compound, space group, system, expt., method, remark, result
4H-silicon carbide, -, "aluminum substituting for silicon (site 1 of 2), on 1 of 16 sublattice sites", "undoped SiC (4H, P63mc): band gap = 3.26 eV (300 K)", DFT-r2SCAN, -, calculated maximum bandgap in the neighbourhood of the Fermi energy 2.439 eV; calculated E_LUMO − E_HOMO 0.000 eV
double perovskite BYNO, -, "neutral antisite yttrium on the barium sublattice, 30 atoms per supercell", "undoped Ba2YNbO6 (Fm-3m): band gap = 3.8 eV (powder, diffuse reflectance)", DFT-PBE, -, calculated maximum bandgap in the neighbourhood of the Fermi energy 2.948 eV; calculated E_LUMO − E_HOMO 0.000 eV
trigonal Hf3S5Se, P3m1, "zirconium substituting for hafnium (site 3 of 3), on 1 of 12 sublattice sites", "undoped Hf3S5Se (alloy, P-3m1): band gap = 1.73 eV (300 K, optical absorption edge)", HSE06@PBE, -, calculated maximum bandgap in the neighbourhood of the Fermi energy 1.390 eV; calculated E_LUMO − E_HOMO 1.390 eV
rhombohedral MgZnO2, R-3m, "neutral zinc vacancy, 28 atoms per supercell", "Mg0.5Zn0.5O (alloy): band gap = 4.5 eV (film, metastable solid solution)", DFT-PBEsol, "doubtful: the moment doesn't fit the electron count, so bands are partly filled on this k-mesh", calculated maximum bandgap in the neighbourhood of the Fermi energy 2.863 eV; calculated E_LUMO − E_HOMO 0.000 eV
monoclinic HfSn3O8, C2/m, -, -, DFT-PBEsol, -, calculated maximum bandgap in the neighbourhood of the Fermi energy 1.892 eV; calculated E_LUMO − E_HOMO 1.892 eV
monoclinic Mg2SiGeO6, Cm, -, -, HSE06@PBE, -, calculated maximum bandgap in the neighbourhood of the Fermi energy 5.341 eV; calculated E_LUMO − E_HOMO 5.341 eV
β-silicon nitride, -, -, Si3N4 (amorphous): band gap = 5.0 eV (approximate value), PBE0@PBE, -, calculated maximum bandgap in the neighbourhood of the Fermi energy 6.393 eV; calculated E_LUMO − E_HOMO 6.393 eV
ilmenite-type magnesium metagermanate, R-3, -, "MgGeO3 (Pbca): optical gap = 5.68 eV (polycrystal, 295 K, diffuse reflectance)", HSE06@PBE, -, calculated maximum bandgap in the neighbourhood of the Fermi energy 5.746 eV; calculated E_LUMO − E_HOMO 5.746 eV
ZnRh2O4, Fd-3m, "neutral O vacancy, 56-atom cell", "ZnRh2O4 (Fd-3m): optical gap = 2.1 eV (absorption onset, p-type)", DFT-HSE06, -, calculated maximum bandgap in the neighbourhood of the Fermi energy 2.511 eV; calculated E_LUMO − E_HOMO 2.511 eV
CdF2, I4/mmm, "O substituting for F, under -1.2% of biaxial strain in the (001) plane, 6.25% O", "undoped CdF2 (Fm-3m): band gap = 7.8 eV (an indirect gap, at an unstated temperature)", DFT-PBEsol, -, calculated maximum bandgap in the neighbourhood of the Fermi energy 2.002 eV; calculated E_LUMO − E_HOMO 0.000 eV
orthorhombic CdMgBr2I2, Pmm2, -, -, r²SCAN+D3(BJ), -, calculated maximum bandgap in the neighbourhood of the Fermi energy 2.743 eV; calculated E_LUMO − E_HOMO 2.743 eV
Hf2ZrTiO8, Cmm2, "neutral Li interstitial, 24-atom cell", -, DFT-PBEsol, -, calculated maximum bandgap in the neighbourhood of the Fermi energy 2.709 eV; calculated E_LUMO − E_HOMO 0.000 eV
trigonal WMo3S4Se4, P3m1, -, -, DFT (LDA), -, calculated maximum bandgap in the neighbourhood of the Fermi energy 0.448 eV; calculated E_LUMO − E_HOMO 0.448 eV
cubic Mg4HfN4, P-43m, "carbon substituting for nitrogen, on 1 of 16 sublattice sites", -, DFT-HSE06, -, calculated maximum bandgap in the neighbourhood of the Fermi energy 1.681 eV; calculated E_LUMO − E_HOMO 0.691 eV; M_tot per cell 1 μ_B; highest spin moment of any atom 0.343 μ_B
Li2TaNbO6, R3, -, -, LAK, -, calculated maximum bandgap in the neighbourhood of the Fermi energy 4.154 eV; calculated E_LUMO − E_HOMO 4.154 eV
monoclinic Zn2SeTe, Cm, "neutral antisite selenium on the tellurium sublattice, biaxial ε∥ = -1.5% on (11-20), 32 atoms/cell", "undoped ZnSe0.5Te0.5 (alloy, F-43m): band gap = 2.12 eV", DFT-PBEsol, -, calculated maximum bandgap in the neighbourhood of the Fermi energy 0.546 eV; calculated E_LUMO − E_HOMO 0.546 eV
HfZrO3Te, -, ultrathin sheet, -, HSE06@PBE, -, calculated maximum bandgap in the neighbourhood of the Fermi energy 1.549 eV; calculated E_LUMO − E_HOMO 1.549 eV
tetragonal Ba3SnS5, I4/mcm, "neutral sulfur vacancy (6-fold site), 36 atoms per supercell", -, DFT-PBEsol, -, calculated maximum bandgap in the neighbourhood of the Fermi energy 1.764 eV; calculated E_LUMO − E_HOMO 1.764 eV
MgZn2O3, P63mc, -, "MgZn2O3 (alloy, P63mc): band gap = 3.99 eV (film, optical transmission)", DFT-PBE, -, calculated maximum bandgap in the neighbourhood of the Fermi energy 1.406 eV; calculated E_LUMO − E_HOMO 1.406 eV
m-zirconium dioxide, -, -, band gap = 5.5 eV, r²SCAN+D3(BJ)-ATM, -, calculated maximum bandgap in the neighbourhood of the Fermi energy 4.163 eV; calculated E_LUMO − E_HOMO 4.163 eV
orthorhombic GeSi2N4, Imma, "bismuth substituting for germanium, on 1 of 4 sublattice sites", -, DFT-PBE, -, calculated maximum bandgap in the neighbourhood of the Fermi energy 0.579 eV; calculated E_LUMO − E_HOMO 0.000 eV
trigonal Mo4S3Se3Te2, P3m1, "neutral antisite tellurium on the selenium sublattice (site 1 of 3), 36 atoms per supercell", -, HSE06@PBE, -, calculated maximum bandgap in the neighbourhood of the Fermi energy 0.811 eV; calculated E_LUMO − E_HOMO 0.811 eV
LaYAl2O6, R32, "Cd substituting for Al, 1 in 8", -, DFT-PBEsol, -, calculated maximum bandgap in the neighbourhood of the Fermi energy 4.416 eV; calculated E_LUMO − E_HOMO 0.000 eV
trigonal Zn6S5Se, P3m1, "neutral sulfur vacancy (site 5 of 5), 36 atoms per supercell", -, HSE06@PBE, -, calculated maximum bandgap in the neighbourhood of the Fermi energy 2.510 eV; calculated E_LUMO − E_HOMO 2.510 eV
orthorhombic silicon disulfide, Ibam, "antimony substituting for sulfur, on 1 of 24 sublattice sites", -, PBE+D3(BJ), -, calculated maximum bandgap in the neighbourhood of the Fermi energy 1.038 eV; calculated E_LUMO − E_HOMO 0.659 eV
orthorhombic La4S3Se3, Pmc2_1, -, -, PBE+D3(BJ), -, calculated maximum bandgap in the neighbourhood of the Fermi energy 0.509 eV; calculated E_LUMO − E_HOMO 0.509 eV
SnSi4C5, R3m, "neutral Sn-on-Si antisite (site 3 of 4), 30-atom cell", -, HSEsol, -, calculated maximum bandgap in the neighbourhood of the Fermi energy 1.979 eV; calculated E_LUMO − E_HOMO 1.979 eV
orthorhombic Pb4SSeTe2, Fmmm, "chlorine substituting for sulfur, dopant: Cl, 12.5%", -, DFT-PBE, -, calculated maximum bandgap in the neighbourhood of the Fermi energy 0.408 eV; calculated E_LUMO − E_HOMO 0.000 eV
CdCl2-type cadmium(II) bromide, -, -, band gap = 4.47 eV, DFT-HSE06, -, calculated maximum bandgap in the neighbourhood of the Fermi energy 4.003 eV; calculated E_LUMO − E_HOMO 4.003 eV
tetragonal hafnium orthosilicate, I-4m2, "+1% biaxial strain in the (001) plane, indexed on the ordered cell", unstrained HfSiO4 (amorphous): band gap = 6.0 eV, SCAN, -, calculated maximum bandgap in the neighbourhood of the Fermi energy 5.241 eV; calculated E_LUMO − E_HOMO 5.241 eV
theta-Al2O3, C2/m, "neutral O interstitial, 30-atom cell", "undoped Al2O3 (θ, C2/m): band gap = 7.4 eV", HSE06@PBE, -, calculated maximum bandgap in the neighbourhood of the Fermi energy 5.832 eV; calculated E_LUMO − E_HOMO 5.832 eV
monoclinic Sn2GeSi3N8, C2, "indium substituting for silicon (site 1 of 2), on 1 of 6 sublattice sites", -, PW91, -, calculated maximum bandgap in the neighbourhood of the Fermi energy 1.181 eV; calculated E_LUMO − E_HOMO 0.000 eV